formula	symmetry	case	method	result	measured
Sr$_{2}$MnHgO$_{2}$Se$_{2}$	Cm, #8	-	r²SCAN	volumetric mass density 5.752 g/cc; average distance from each atom to its closest neighbor 2.289 Å; lattice parameter a 7.129 Å; b 4.119 Å; cell parameter along the c axis 12.21 Å; β angle of the conventional unit cell 90.07 degrees	-
VTe$_{2}$	P6$_{3}$mc, #186	-	rVV10	volumetric mass density 6.310 g/cc; average distance from each atom to its closest neighbor 2.741 Å; lattice parameter a 3.728 Å; cell parameter along the c axis 13.39 Å; Te-site bond length averaged over the 3 nearest neighbours 2.741 Å	-
Li$_{4}$ZrS$_{4}$	I$\bar{4}$2m, #121	-	r²SCAN	volumetric mass density 2.067 g/cc; average distance from each atom to its closest neighbor 2.441 Å; lattice parameter a 6.024 Å; cell parameter along the c axis 10.94 Å; Li-site bond length averaged over the 4 nearest neighbours 2.552 Å	-
Ga4PAs2Sb	R3m	-	r²SCAN	volumetric mass density 5.123 g/cc; average distance from each atom to its closest neighbor 2.444 Å; lattice parameter a 4.052 Å; cell parameter along the c axis 39.77 Å; Ga-site bond length averaged over the 4 nearest neighbours 2.484 Å	-
K2MoOBr5	I4mm	-	HSE	volumetric mass density 3.426 g/cc; average distance from each atom to its closest neighbor 2.617 Å; lattice parameter a 7.548 Å; cell parameter along the c axis 10.03 Å; K-site bond length averaged over the 12 nearest neighbours 3.710 Å	-
epsilon-FeSi-type NiSi	-	under uniaxial strain of +1.2% in the [001] direction	r²SCAN	volumetric mass density 6.465 g/cc; average distance from each atom to its closest neighbor 2.336 Å; min. Ni–1NN distance 2.336 Å; maximum first-shell Ni–neighbour separation r$_{max}$ 2.431 Å; strain averaged over the two transverse directions -0.512 %	unstrained NiSi (B31 (MnP type), Pnma): density = 5.86 g/cm³
AgAl2O3Cl	Cm	-	r²SCAN	volumetric mass density 3.979 g/cc; average distance from each atom to its closest neighbor 1.886 Å; lattice parameter a 10.62 Å; b 3.088 Å; cell parameter along the c axis 6.305 Å; β angle of the conventional unit cell 97.79 degrees	-
W$_{3}$Ru	Immm, #71	-	r²SCAN	volumetric mass density 17.56 g/cc; average distance from each atom to its closest neighbor 2.669 Å; lattice parameter a 3.128 Å; b 4.464 Å; cell parameter along the c axis 8.838 Å; Ru-site bond length averaged over the 14 nearest neighbours 2.899 Å	-
Zn4S3Se	Pmn21	-	GGA-PBEsol	volumetric mass density 4.539 g/cc; average distance from each atom to its closest neighbor 2.333 Å; lattice parameter a 7.662 Å; b 6.632 Å; cell parameter along the c axis 6.287 Å; Zn-site bond length averaged over the 4 nearest neighbours 2.350 Å	-
Ba$_{3}$Hf$_{2}$SnO$_{9}$	P$\bar{3}$m1, #164	-	r²SCAN	volumetric mass density 7.930 g/cc; average distance from each atom to its closest neighbor 2.249 Å; lattice parameter a 5.884 Å; cell parameter along the c axis 7.206 Å; Hf-site bond length averaged over the 6 nearest neighbours 2.084 Å	-
Cs$_{3}$Ag$_{2}$AuCl$_{6}$	C2/m, #12	-	GGA-PBEsol	volumetric mass density 2.989 g/cc; average distance from each atom to its closest neighbor 2.568 Å; lattice parameter a 9.420 Å; b 16.24 Å; cell parameter along the c axis 8.039 Å; β angle of the conventional unit cell 112.3 degrees	-
MgV$_{2}$S$_{4}$O$_{2}$	Cm, #8	-	r²SCAN	volumetric mass density 2.705 g/cc; average distance from each atom to its closest neighbor 1.956 Å; lattice parameter a 12.38 Å; b 3.334 Å; cell parameter along the c axis 8.570 Å; β angle of the conventional unit cell 96.06 degrees	-
ScSi$_{2}$	P6/mmm, #191	-	GGA-PBEsol	volumetric mass density 3.397 g/cc; average distance from each atom to its closest neighbor 2.514 Å; lattice parameter a 4.004 Å; cell parameter along the c axis 3.560 Å; Sc-site bond length averaged over the 12 nearest neighbours 2.918 Å	a = 3.662, c = 3.879 Å (diffraction)
AgTlGeH6	P312	-	r²SCAN	volumetric mass density 5.661 g/cc; average distance from each atom to its closest neighbor 1.839 Å; lattice parameter a 5.078 Å; cell parameter along the c axis 5.135 Å; avg. 1NN shell distance (H site) 1.718 Å	-
In3Ga2AsBi4	Imm2	-	r²SCAN	volumetric mass density 6.851 g/cc; average distance from each atom to its closest neighbor 2.769 Å; lattice parameter a 4.567 Å; b 4.571 Å; cell parameter along the c axis 32.39 Å; Bi-site bond length averaged over the 4 nearest neighbours 2.826 Å	-
Ge$_{2}$PtSe$_{2}$S$_{4}$	Cm, #8	-	r2SCAN+rVV10	volumetric mass density 5.565 g/cc; average distance from each atom to its closest neighbor 2.409 Å; lattice parameter a 13.16 Å; b 3.522 Å; cell parameter along the c axis 8.439 Å; β angle of the conventional unit cell 107.1 degrees	-
LaCoAgSi2	F222	-	r²SCAN	volumetric mass density 6.609 g/cc; average distance from each atom to its closest neighbor 2.615 Å; average bond length from Ag to its 4 closest atoms 2.500 Å; average bond length from Co to its 4 closest atoms 2.500 Å	-
RbAu$_{3}$Te$_{2}$	P$\bar{3}$m1, #164	-	HSE	volumetric mass density 7.108 g/cc; average distance from each atom to its closest neighbor 2.827 Å; Te-site bond length averaged over the 3 nearest neighbours 2.613 Å	-
Ga4As3Sb	I-42m	-	HSE	volumetric mass density 5.332 g/cc; average distance from each atom to its closest neighbor 2.486 Å; lattice parameter a 5.800 Å; cell parameter along the c axis 11.58 Å; average bond length from As to its 4 closest atoms 2.477 Å	-
In3GaAl2P6	P3m1	-	r²SCAN	volumetric mass density 3.930 g/cc; average distance from each atom to its closest neighbor 2.425 Å; lattice parameter a 4.008 Å; cell parameter along the c axis 19.86 Å; P-site bond length averaged over the 4 nearest neighbours 2.466 Å	-
MgHg2ZnTe2S2	Fmm2	-	HSE	volumetric mass density 5.988 g/cc; average distance from each atom to its closest neighbor 2.529 Å; lattice parameter a 8.600 Å; b 8.679 Å; cell parameter along the c axis 12.04 Å; average bond length from S to its 4 closest atoms 2.534 Å	-
B1 BeTe	-	-	r²SCAN	volumetric mass density 5.862 g/cc; average distance from each atom to its closest neighbor 2.685 Å; lattice parameter a 5.369 Å; minimum nearest-neighbour distance for Be 2.685 Å	BeTe (zincblende, F-43m): density = 5.09 g/cm³ (calculated (X-ray) density)
Mg3GeC2N6	C2/m	-	r²SCAN	volumetric mass density 2.990 g/cc; average distance from each atom to its closest neighbor 1.558 Å; lattice parameter a 5.728 Å; b 9.866 Å; cell parameter along the c axis 5.174 Å; β angle of the conventional unit cell 105.5 degrees	-
LuCu$_{4}$In	F$\bar{4}$3m, #216	(001) biaxial strain, ε = +3.6%	r²SCAN	volumetric mass density 9.676 g/cc; average distance from each atom to its closest neighbor 2.636 Å; min. Lu–1NN distance 2.924 Å; maximum first-shell Lu–neighbour separation r$_{max}$ 3.121 Å; ε$_{zz}$ (z normal to the (001) plane) -3.015 %	-